DFT results

At the DFT (PBE) level, CuInSSe (space group P3m1) shows a volume of 23.9 Å³ per atom.
According to PET-OMAD-S (machine-learned potential), monoclinic SnSi4C5 (space group Cm, monoclinic) has a bulk modulus of 193 GPa.
At the MACE-MPA-0 (machine-learned potential) level, a neutral Hf vacancy in rutile HfO2 (space group P42/mnm) (24-atom cell, O-rich) shows a formation energy of 5.55 eV.
At the DFT (LDA) level, the monoclinic Ta3Hf2 (100) surface (space group C2/m, monoclinic) (20.7 Å thick film) shows a surface energy of 2.14 J/m².
According to DFT (PBE), a neutral nitrogen vacancy in orthorhombic NbTaN2 (space group Amm2, orthorhombic) (+3% biaxial strain in the (11-20) plane, 32-atom supercell) has a mean outward shift of the defect site's first shell of neighbours of 0.008 Å and a largest shift of a host atom of 0.057 Å.
According to rev-vdW-DF2, a sheet of SnGeS2Se2 (space group Pm) (1 layer) (remark: doubtful) has an ionization potential of 6.01 eV.
According to PBE+D3, rhombohedral Bi2Te2Se (space group R-3m, rhombohedral) ((0001) biaxial strain ε∥ = -1%, ordered-cell indexing) has a calculated widest gap near the Fermi level of 0.242 eV and a calculated gap between filled and empty levels of 0.242 eV. Measurements on unstrained Bi2Te2Se (kawazulite, rhombohedral tetradymite-type, R-3m) find a band gap of 0.28 eV (295 K, infrared transmission).
According to DFT (PBEsol), the orthorhombic PdHfSi (010) surface (space group Pnma, orthorhombic) (7.8 Å thick film) has a work function of 4.42 eV.
According to DFT (r2SCAN), BC8 elemental tin (remark: doubtful) has a density of states within about 0.2 eV of the Fermi level of 0.263 states/eV per atom.
According to DFT (r2SCAN), rhombohedral Ir9Ce2La (space group R3m, rhombohedral) has a formation energy of -0.64 eV per atom.
According to PBE+D3(BJ), mercury at the indium position in CuPt-type GaInAs2 (site fraction 1/7) (remark: doubtful: it includes the strain energy of another functional's geometry) has a substitution energy of 1.20 eV.
At the WC level, antimony at the germanium position in tetragonal GeSiO4 (space group P-421m, tetragonal) (site fraction 1/4) (remark: doubtful: it includes the strain energy of another functional's geometry) shows a substitution energy of 3.36 eV.
According to DFT (PBEsol), a neutral cesium vacancy in monoclinic caesium dihydrogen phosphate (space group P21/m, monoclinic) (32-atom supercell) has a net spin moment of the cell of 1 μB.
According to DFT (PBEsol), the MoSi2-type AlCr2 (100) surface (7.3 Å thick film) (remark: doubtful) has a work function of 3.99 eV.
According to HSE03, the (110) surface of cubic BAs (space group F-43m) (8.5 Å film) has a calculated band gap of 1.04 eV. Experimentally, BAs (cubic, F-43m) has a band gap of 2.1 eV (single crystal, (110) face, approximate, interior of cleaved surface, p-type, possible tip-induced band bending, scanning tunnelling spectroscopy).
According to DFT (LDA), a two-dimensional structure of trigonal WSeTe (space group P-3m1, trigonal) (4L) has an ionization potential of 4.39 eV.
At the DFT (LDA) level, monoclinic SnZrSe4 (space group P2/m, monoclinic) shows a bulk modulus of 38 GPa.
At the SevenNet-0 (machine-learned potential) level, HfSi4C5 (space group I-4) shows a volume of 11.4 Å³ per atom.
At the DFT (PBEsol) level, the rhombohedral Ga4InSb5 (11-20) surface (space group R3m, rhombohedral) (6.6 Å thick film) (remark: doubtful) shows a work function of 4.60 eV.
According to r2SCAN+rVV10, a two-dimensional structure of monoclinic nickel hexathiohypodiphosphate (space group C2/m, monoclinic) (2L) (remark: not the ground state) has a largest spin moment on one atom of 1.371 μB.
At the HSE06@PBE level, the monoclinic aluminum orthotantalate (010) surface (space group C2/c, monoclinic) (10.0 Å thick film) shows an electron affinity of 3.10 eV.
At the MACE-MPA-0 (machine-learned potential) level, the (001) surface of C54 TiGe2 (space group Fddd) (4.4 Å film) shows a surface energy of 1.35 J/m².
According to DFT (LDA), the monoclinic zirconium(IV) oxide (010) surface (7.9 Å thick film) (remark: doubtful: it includes the strain energy of another functional's geometry) has a surface energy of 2.60 J/m². As measured, ZrO2 (monoclinic, P21/c) has a mean surface energy of 2.9 J/m² (surface enthalpy, hydrated surface, averaged over facets, calorimetry on nanoparticles).
According to PBE0@PBE, the (10-10) surface of Zn2SSe (space group P63mc) (6.7 Å film) has a calculated band gap of 3.61 eV.
According to DFT (PBE), orthorhombic GaIn2AlTe4 (space group I222, orthorhombic) has a formation energy of -0.19 eV per atom.
At the DFT (PBEsol) level, the rhombohedral ZnCdMg2S4 (11-20) surface (space group R-3m, rhombohedral) (7.4 Å thick film) shows an ionization potential of 5.28 eV.
According to PET-OMat-S (machine-learned potential), EuSnN2 (space group P3m1) has a formation energy of -0.36 eV per atom.
At the hybrid DFT (HSE06) level, mercury at the aluminum position in tetragonal AlGaScN3 (space group I4mm, tetragonal) (biaxial ε∥ = -2% on (001), doping level 1/5) shows a calculated widest gap near the Fermi level of 1.244 eV, a calculated gap between filled and empty levels of 0.150 eV and a largest spin moment on one atom of 0.133 μB.
According to PBE+D3(BJ), orthorhombic MoWSe3Te (space group Pmc21, orthorhombic) has a hole mass (harmonic mean over directions) of 1.030 m_e.
At the DFT (PBEsol) level, neutral interstitial titanium in orthorhombic zirconium titanate (space group Pmc21, orthorhombic) (24-atom supercell) shows a largest shift of a host atom of 0.308 Å.
According to PET-OMat-S+D3(BJ) (machine-learned potential), a two-dimensional structure of monoclinic SnSSe (space group Cm, monoclinic) (1-layer) has a cleavage energy of 0.33 J/m².
According to DFT (PBE), Heusler SnMnNi2 has a net magnetic moment of 1.01 μB per atom. Experiment gives SnMnNi2 (Fm-3m) a saturation moment per atom of 1.01 μB (Heusler, 10 K).